DFT results

1. HfZrC2 (space group P4/mmm): PBE lattice constant a 3.308 Å, lattice constant c 4.679 Å, density 9.525 g/cm³, mean distance to the nearest neighbour 2.339 Å
2. ScInO3 (space group R3c), -1.2% biaxial strain in the (0001) plane: PBEsol computed band gap 2.94 eV
3. α-Li3AlH6, ε_[0001] = +3%, uniaxial: HSE06@PBE computed band gap 4.45 eV
4. barium nickel sulfide BaNiS2 (space group P4/nmm): PBEsol lattice constant a 4.339 Å, lattice constant c 8.760 Å, density 5.237 g/cm³, mean distance to the nearest neighbour 2.479 Å, shortest distance from Ba to its first shell of neighbours 3.094 Å, longest distance from Ba to its first shell of neighbours 3.590 Å; vs expt.: a = 4.43, c = 8.893 Å (tetragonal, single crystal), density 4.94 g/cm³ (tetragonal, single crystal, directly measured density)
5. Cu3TeS3Cl (space group R3m), under biaxial strain of +2% in the (0001) plane: PBEsol lowest optical phonon at the zone centre (negative if imaginary) 60.85 cm⁻¹
6. Zr4CP4 (space group I4/mmm), under biaxial strain of +0.75% in the (001) plane: PBEsol volume 23.7 Å³/atom
7. ordered In0.5Ga0.5N (space group Pmn2_1), under biaxial strain of -2% in the (001) plane: PBE0@PBE computed band gap 2.01 eV; vs expt.: In0.5Ga0.5N (alloy, wurtzite, P63mc): band gap 1.75 eV (film, 295 K, optical absorption)
8. Nb3Co3Ge2Si (space group P-62m), -3% biaxial strain parallel to (10-10), zero out-of-plane strain: LDA net magnetic moment 0.00 μB/atom
9. AlSb (space group F-43m): HSE06+D3(BJ)-ATM+SOC computed band gap 1.58 eV; vs expt.: band gap 1.58 eV (indirect)
10. GeBiInTe4 (space group I-4m2): AM05 volume 31.1 Å³/atom
11. YVN2Br2 (space group R3m): PET-OMAD-S+D3(BJ) (machine-learned potential) volume 16.9 Å³/atom
12. ordered Zr0.25Ti0.75N (space group C2/m), +1.5% strain along [001], no Poisson relaxation: GFN1-xTB (tight binding) energy relative to the unstrained cell 2.907 meV/atom, uniaxial stress, positive in tension 5.510 GPa